Calculated properties

| formula | space group | case | theory | remark | result | experiment |
|---|---|---|---|---|---|---|
| orthorhombic Ta2O5 | Pmmn, no. 59 | -1% biaxial strain in the (001) plane | PET-OMat-S (machine-learned potential) | - | mean atomic volume 14.0 Å3/atom | unstrained Ta2O5 (Pmmm): volume 12.73 Å³/atom (diffraction) |
| cubic YScF6 | Fm-3m, no. 225 | - | DFT (LDA) | - | calculated E_g 6.97 eV | - |
| monoclinic Cs2BaCd2Se4 | C2/m, no. 12 | +2.4% uniaxial strain along [100] | DFT-r2SCAN | - | cell parameter a 17.86 Å; lattice parameter b 4.519 Å; c-axis length 8.709 Å; density 4.785 g/cm3; mean nearest-neighbour distance 2.949 Å; shortest Ba–neighbor distance in the first coordination shell 3.246 Å | - |
| monoclinic BeMg3Te4 | Cm, no. 8 | -1% uniaxial strain along [010] | DFT-r2SCAN | - | cell parameter a 14.73 Å; lattice parameter b 4.346 Å; c-axis length 7.750 Å; density 4.015 g/cm3; mean nearest-neighbour distance 2.625 Å; shortest Mg–neighbor distance in the first coordination shell 2.745 Å | - |
| cubic MgTaCu2 | Fm-3m, no. 225 | - | BEEF-vdW | - | ΔH_f 0.14 eV atom⁻¹ | - |
| In2GaN2As | P3m1 | - | SCAN | - | electronic DOS in a window of about ±0.2 eV centered on the Fermi energy 0.082 states/eV per atom | - |
| rhombohedral Ba2AuSi | R3m, no. 160 | - | DFT-PBEsol | without LO-TO splitting | highest Γ-point phonon frequency 237 cm^-1 | - |
| hexagonal Y4SnN2S | P-6m2, no. 187 | - | vdW-DF2 | - | electronic DOS in a window of about ±0.2 eV centered on the Fermi energy 0.347 states/eV per atom | - |
| tetragonal CaY2Cu | P4/mmm, no. 123 | - | DFT-r2SCAN | - | ΔH_f -0.06 eV atom⁻¹ | - |
| hexagonal WPt5 | P-62m, no. 189 | - | DFT-PBEsol | - | lowest q = 0 optical phonon frequency ν_opt (minus sign if imaginary) 80.18 cm^-1 | - |
| Sr3CuAg2As3 | R32 | - | DFT-r2SCAN | without LO-TO splitting | highest Γ-point phonon frequency 217 cm^-1 | - |
| rhombohedral Nb2CoIr3 | R-3m, no. 166 | - | DFT-r2SCAN | - | electronic DOS in a window of about ±0.2 eV centered on the Fermi energy 1.121 states/eV per atom; spin polarisation near the Fermi level -10.72 %; largest atomic spin magnetic moment 1.725 Bohr magnetons | - |
| orthorhombic ordered TiW0.5Mo0.5SSe3 | Pmm2, no. 25 | +1% biaxial strain in the (010) plane | r2SCAN+D3(BJ) | - | cell parameter a 3.356 Å; lattice parameter b 12.56 Å; c-axis length 5.913 Å; density 6.086 g/cm3; mean nearest-neighbour distance 2.495 Å; shortest W–neighbor distance in the first coordination shell 2.531 Å | - |
| tetragonal YScRuAg | P4mm, no. 99 | - | DFT (LDA) | - | ΔH_f -0.45 eV atom⁻¹ | - |
| tetragonal TaAu | P4/nmm, no. 129 | - | DFT-HSE06 | - | mean atomic volume 17.6 Å3/atom | - |
| orthorhombic ordered Mg0.2Cd0.4Zn0.4S | Imm2, no. 44 | -0.5% biaxial strain in the (001) plane | DFT-r2SCAN | - | mean atomic volume 22.3 Å3/atom | - |
| hexagonal W | P6/mmm, no. 191 | - | DFT-PBEsol | - | electronic DOS in a window of about ±0.2 eV centered on the Fermi energy 1.283 states/eV per atom; mean Fermi speed 3.782 10⁵ m/s | - |
| AsPO2F6 | P-1 | - | rVV10 | - | lowest q = 0 optical phonon frequency ν_opt (minus sign if imaginary) 39.57 cm^-1 | - |
| rhombohedral Al7P4As2Sb | R3m, no. 160 | - | DFT-r2SCAN | - | density 3.100 g/cm3; mean nearest-neighbour distance 2.408 Å; cell parameter a 3.980 Å; Al-site bond length averaged over the 4 nearest neighbours 2.442 Å | - |
| orthorhombic FeTeSe | Pmn21, no. 31 | - | evGW@r2SCAN | - | calculated E_g (direct) 1.024 eV | - |
| Zn4SeS3F4 | P1 | - | HSE06+BSE | - | binding energy of the lowest zero-momentum exciton 1.186 eV | - |
| Si2Te3S | Cm | - | PET-OMat-S+D3(BJ) (machine-learned potential) | - | G_Hill 6.90 GPa; E_Hill 17.82 GPa; highest phonon frequency at q = 0 for the cell used in the calculation 501.2 cm^-1; Voigt-Reuss-Hill Poisson ratio ν_VRH 0.291 | - |
| Li2ZnBr4 | I-4 | - | DFT-PBEsol | - | G_Hill 6.43 GPa; E_Hill 16.74 GPa; second-order elastic constant C11 20.12 GPa; second-order elastic constant C12 13.33 GPa; second-order elastic constant C13 10.74 GPa; second-order elastic constant C33 17.81 GPa | - |
| B6O | R-3m | at 2 GPa | DFT-PBEsol | - | lowest q = 0 optical phonon frequency ν_opt (minus sign if imaginary) 372.5 cm^-1; average κ_L at 300 K 248.5 W/m·K; κ_lat ⊥ c at 300 K 272.8 W/m·K; κ_L along the c axis at 300 K 200.1 W/m·K; isotropic average of the lattice thermal conductivity tensor at 300 K in the absence of isotopic disorder 285.2 W/m·K | - |
| monoclinic ordered MgHf0.5Zr0.5N2 | P2/m, no. 10 | +3.6% biaxial strain in the (010) plane | DFT-HSE06 | - | calculated E_g (direct) 1.972 eV | - |
| trigonal MoTa3Nb2C3 | P3m1, no. 156 | - | DFT-PBEsol | - | bulk modulus 260 GPa | - |
| monoclinic GaBrI2 | C2/m, no. 12 | at 3 GPa | HSE06+D3 | without LO-TO splitting | highest Γ-point phonon frequency 294 cm^-1 | - |
| monoclinic Ba2CuNiO4 | C2/m, no. 12 | - | DFT-HSE06 | - | cell parameter a 9.171 Å; lattice parameter b 5.830 Å; c-axis length 4.787 Å; density 5.981 g/cm3; mean nearest-neighbour distance 2.096 Å; angle between the a and c axes of the conventional cell 90.74 deg | - |
| tetragonal Sn2TiO4 | P42/mbc, no. 135 | - | DFT-HSE06 | - | calculated E_g 2.06 eV | band gap 1.5 eV (powder, surface photovoltage spectroscopy) |
| In2Ga3SbAs4 | R3m | - | HSEsol | - | mean atomic volume 25.6 Å3/atom | - |
| CsCl-type CoSi | - | - | DFT-r2SCAN | - | electronic DOS in a window of about ±0.2 eV centered on the Fermi energy 0.473 states/eV per atom; mean Fermi speed 2.729 10⁵ m/s; spin polarisation near the Fermi level -63.83 %; largest atomic spin magnetic moment 0.970 Bohr magnetons | - |
| trigonal ordered Na0.5Li0.5BeSb | P-3m1, no. 164 | +2.4% uniaxial strain along [11-20] | GW (G0W0@HSE06) | - | calculated E_g 1.48 eV | - |